DFT results

compound & space group & system & theory & remark & result & measured \\
\hline
Al$_4$P$_3$As & No. 160 & +4.5% shear deformation between [0001] and [11$\bar{2}$0] & GGA-PBE & - & hole effective mass (harmonic mean over directions) 0.337 m_e; energy difference ΔE with respect to the unstrained lattice 5.418 meV atom⁻¹; shear stress τ 1.795 GPa & - \\
GeSi$_2$O$_6$ & No. 21 & at 12 GPa & GGA-PBE & - & length of lattice vector a 5.063 Å; crystal density 3.050 g/cm³; average nearest-neighbor distance 1.619 Å & - \\
alpha-trisilicon tetranitride & - & - & GGA-PBEsol & - & volume 10.5 Å3/atom & volume = 10.49 Å³/atom (diffraction) \\
NbZrC$_2$ & No. 156 & - & DFT-LDA & - & D(E) averaged from about 0.4 eV below to about 0.4 eV above E$_F$ 0.313 states/eV per atom & - \\
hafnium(IV) silicate & No. 187 & biaxially strained by -3% in the (0001) plane & GGA-PBEsol & - & volume 22.4 Å3/atom & unstrained HfSiO4 (I41/amd): volume = 10.73 Å³/atom (diffraction) \\
Cd$_4$ZnSe$_5$ & No. 44 & - & PET-MAD-S 1.6 (machine-learned potential) & - & formation enthalpy -0.78 eV per atom & - \\
Cr$_3$Re & No. 123 & - & rSCAN & doubtful: the reference from which the result counts may be unsound & formation enthalpy 0.21 eV per atom & - \\
PbSiC$_2$ & No. 160 & - & GW (G0W0 from PBE) & - & calculated minimum direct band gap 1.467 eV & - \\
InGa3Te4 & P3m1 & +1.5% uniaxial strain along [1-100] & r2SCAN+D4 & - & calculated energy gap 0.65 eV & - \\
PbSc$_2$HfO$_6$ & No. 123 & - & GGA-PBEsol & - & formation enthalpy -2.60 eV per atom & - \\
Sc$_2$Pt$_3$Si$_2$ & No. 55 & biaxially strained by +2.25% in the (010) plane & r²SCAN & - & D(E) averaged from about 0.4 eV below to about 0.4 eV above E$_F$ 0.251 states/eV per atom & - \\
Mg$_3$Zn$_4$O$_7$ & No. 160 & ordered, space group R3m, 14% unlike pairs & GGA-PBE & - & calculated energy gap 1.12 eV & - \\
hafnium zirconate & No. 115 & - & MACE-MPA-0 (machine-learned potential) & - & volume 11.5 Å3/atom & - \\
LuFe$_2$B$_2$ & No. 139 & - & LDA (VWN) & - & D(E) averaged from about 0.2 eV below to about 0.2 eV above E$_F$ 0.713 states/eV per atom; spin polarization near E$_F$ -27.79 %; max. atomic spin moment m$_s$ 1.325 Bohr magnetons & - \\
GaAlO$_3$ & No. 8 & - & vdW-DF-cx & - & formation enthalpy -2.56 eV per atom & - \\
Nb & Im-3m & - & r²SCAN & - & volume 18.0 Å3/atom & volume = 18.56 Å³/atom (diffraction) \\